With HSE06 hybrid DFT, we obtain for hexagonal Bi₂Ge₂Te₅ (space group P3̄m1) a calculated direct gap Eg^dir of 0.93 eV. With HSE06 hybrid DFT, we obtain for AgV3O8 (space group P21/m) a calculated direct gap Eg^dir of 2.11 eV. Measurements on TiSn2O4 (P42/mbc) find an optical gap of 1.5 eV (roughly, the onset of the photovoltage, at an unstated temperature, by surface photovoltage spectroscopy, on a powder) and a band gap of 1.5 eV (powder, surface photovoltage spectroscopy). With HSEsol, we obtain for tetragonal TiSn₂O₄ (space group P4₂/mbc) a calculated direct gap Eg^dir of 1.93 eV, a calculated energy gap including spin-orbit interaction of 1.88 eV, a theoretical density of 5.55 g/cm3 and an E_hull (compound itself excluded from the hull) of 45 meV atom⁻¹. With HSE06 hybrid DFT, we obtain for orthorhombic NaSi₂N₃ (space group Cmc2₁) a calculated direct gap Eg^dir of 5.84 eV, a theoretical density of 3.19 g/cm3 and an E_hull (compound itself excluded from the hull) of -126 meV atom⁻¹. Calculations on tetragonal In₂GeS (space group I4̄2d) with HSE06 hybrid DFT yield a calculated direct gap Eg^dir of 0.59 eV, a theoretical density of 4.98 g/cm3 and an E_hull (compound itself excluded from the hull) of 37 meV atom⁻¹. Calculations on orthorhombic In₄Sb₃P (space group Pmm2) with HSE06 hybrid DFT yield a calculated direct gap Eg^dir of 0.23 eV, a theoretical density of 5.47 g/cm3 and an E_hull (compound itself excluded from the hull) of 30 meV atom⁻¹. In experiments on In6Se7 (P21/m), the smallest direct gap is 0.81 eV (20 K, microthermoreflectance). Calculations on In6Se7 (space group P21/m) with HSEsol yield a calculated direct gap Eg^dir of 0.28 eV, a theoretical density of 6.28 g/cm3 and an E_hull (compound itself excluded from the hull) of 36 meV atom⁻¹. With HSE06 hybrid DFT, we obtain for tetragonal BeCdSn₂As₄ (space group I4̄) a calculated direct gap Eg^dir of 0.79 eV and a calculated energy gap including spin-orbit interaction of 0.67 eV. With HSE06 hybrid DFT, we obtain for orthorhombic Na₄Sr₂TiAs₄ (space group Cmc2₁) a calculated direct gap Eg^dir of 2.11 eV, a theoretical density of 3.38 g/cm3 and an E_hull (compound itself excluded from the hull) of -16 meV atom⁻¹. With HSE06 hybrid DFT, we obtain for tetragonal Zn₃BeSe₄ (space group I4̄2m) a calculated direct gap Eg^dir of 3.04 eV. With HSE06 hybrid DFT, we obtain for Cs4MgI6 (space group Im-3m) a calculated direct gap Eg^dir of 4.45 eV and a calculated energy gap including spin-orbit interaction of 4.10 eV. When AlN (P63mc) is measured, the band gap is 6.2 eV (wurtzite, 300 K, direct). With HSE06 hybrid DFT, we obtain for 2H-aluminium nitride a calculated direct gap Eg^dir of 5.63 eV.